Simulation summary

crystal, space group, system, functional, remark, result, experiment
delafossite LuAgO2, R-3m, at 1.5 GPa, HSEsol, -, calculated smallest direct gap 4.287 eV, -
Ba2TiTaO6, P4/mmm, -, DFT (PBEsol), -, mean density of states in a window of roughly ±0.2 eV centred on EF 0.229 states/eV per atom, -
GeSb2SeTe3, -, two-dimensional structure, RPBE, doubtful, CBM depth below vacuum 3.83 eV, -
scandium gallium oxide ScGaO3, C2/m, -, DFT (PBE), -, electron band mass 0.58 m0, -
copper chromium sulfide CuCrS2, R-3m, -3% uniaxial strain along [0001], DFT (PBEsol), -, average Poisson strain 1.572 %, -
indium gallium aluminum nitride In2Ga2AlN5, C222_1, -, GFN1-xTB (tight binding), -, V/N 14.4 Å³/atom, -
scandium indium oxide ScIn3O6, R3, -, SevenNet-0+D3(BJ) (machine-learned potential), -, compression modulus 160 GPa, -
Sn4SSeTe2, Pm, +1.6% biaxial strain in the (001) plane, DFT (r2SCAN), -, V/N 30.9 Å³/atom, -
cadmium copper phosphide Cd3Cu3P4, P-42m, at 2 GPa, DFT (PBE), doubtful, mean density of states in a window of roughly ±0.2 eV centred on EF 0.506 states/eV per atom, -
indium gallium aluminum nitride InGa3Al2N6, Cm, +1% biaxial strain in the (001) plane, DFT (PBE), -, calculated smallest direct gap 1.642 eV, -
lithium indium tungsten oxide LiInW2O8, P2, -, DFT (PBEsol), doubtful, electron band mass 2.65 m0, -
β-H2NiO2, -, +1.5% biaxial strain in the (0001) plane, rev-vdW-DF2, -, lowest ω_opt(Γ) (< 0 if imaginary) 308.9 cm⁻¹, -
indium iodide InI, Cmcm, -0.8% uniaxial strain along [010], DFT (r2SCAN), -, mh* (harmonic average over directions) 0.268 m0; strain energy 0.215 meV per atom; longitudinal stress in uniaxial tension (+) or compression (−) -0.206 GPa, -
MgZnSSe, P3m1, -, HSE06@PBE, -, calculated smallest direct gap 2.598 eV, -
ordered Sn0.2Si0.3Ge0.5, R3m, -, PET-OMat-S (machine-learned potential), -, C44 32.88 GPa, -
LiMg2Tl, Fm-3m, -, WC, -, V/N 20.6 Å³/atom, volume 19.97 Å³/atom (diffraction)
Hf2CN, R-3m, -, DFT (PBE), -, "mean density of states in a window of roughly ±0.2 eV centred on EF 0.227 states/eV per atom; mean Fermi velocity ⟨vF⟩ 8.931 10⁵ m/s; Drude plasma energy ħω_p averaged over directions 6.782 eV; Drude ħω_p (ab-plane component) 6.880 eV; ħω_p,c 6.583 eV; mean ρ0 × λ over crystal directions 10.45 10⁻¹⁶ Ω m²", -
zircon-type ZrSiO4, -, "+1.5% biaxial strain in the (100) plane, other dimensions held", HSE06@PBE, -, calculated energy gap 6.67 eV, "unstrained ZrSiO4 (body-centred tetragonal, I41/amd): band gap 6.5 eV (approximate experimental value)"
lead titanium ruthenium oxide Pb2TiRuO6, Pmm2, +1.6% biaxial strain in the (001) plane, hybrid DFT (HSE06), -, total magnetic moment per atom 0.20 μ_B/atom, -
cesium potassium silver antimonide Cs3KAg2Sb2, Pm, "+3% biaxial strain in the (001) plane, other dimensions held", HSE06@PBE, -, calculated smallest direct gap 1.494 eV, -
α-Ti2O3, -, -, BLYP, -, V/N 10.9 Å³/atom, volume 10.44 Å³/atom (diffraction)
Ga3BP4, R3m, -, DFT-LDA, -, ΔEf -0.25 eV per atom, -
gallium aluminum indium antimonide Ga4AlIn3Sb8, R3m, -, MACE-MPA-0 (machine-learned potential), -, V/N 32.2 Å³/atom, -
ordered Sn0.25Si0.75, P-4m2, on the lattice of GeSi3, PW91, -, calculated energy gap 0.00 eV, -
WPBr, P-6m2, -, PBE+D3(BJ), -, density ρ 9.187 g/cc; mean nearest-neighbour distance 2.546 Å; lattice parameter a 3.164 Å; c 12.29 Å; avg. NN distance at the Br site (3 neighbors) 2.646 Å, -
Tl2SnCl6, Fm-3m, -0.8% biaxial strain in the (110) plane, PET-MAD-S 1.6 (machine-learned potential), -, strain energy 0.399 meV per atom; avg. in-plane stress (+ = tension) -0.285 GPa, -
cubic TiSrO3, Pm-3m, "-3.6% biaxial strain in the (110) plane, other dimensions held", GW (G0W0@PBE), -, calculated energy gap 3.31 eV, "unstrained TiSrO3 (cubic perovskite, Pm-3m): band gap 3.25 eV"
zirconium aluminum boride ZrAlB4, Pmmm, -, PET-MAD-S 1.6 (machine-learned potential), without LO-TO splitting, highest Γ-point phonon frequency 869 cm⁻¹, -
Na3BN2, P2_1/c, "+1.6% biaxial strain in the (100) plane, other dimensions held", DFT (PBEsol), -, electron band mass 0.45 m0, -
indium silver hafnium oxide InAgHf2O6, I-42m, -, DFT (r2SCAN), -, mh* (harmonic average over directions) 2.206 m0, -
SnSi5C2Ge4, Pm, -, LAK, doubtful: it includes the strain energy of another functional's geometry, ΔEf 0.42 eV per atom, -
rock salt TiN, Fm-3m, -0.8% uniaxial strain along [111], PET-OMAD-S (machine-learned potential), -, strain energy 0.625 meV per atom; longitudinal stress in uniaxial tension (+) or compression (−) -2.693 GPa, -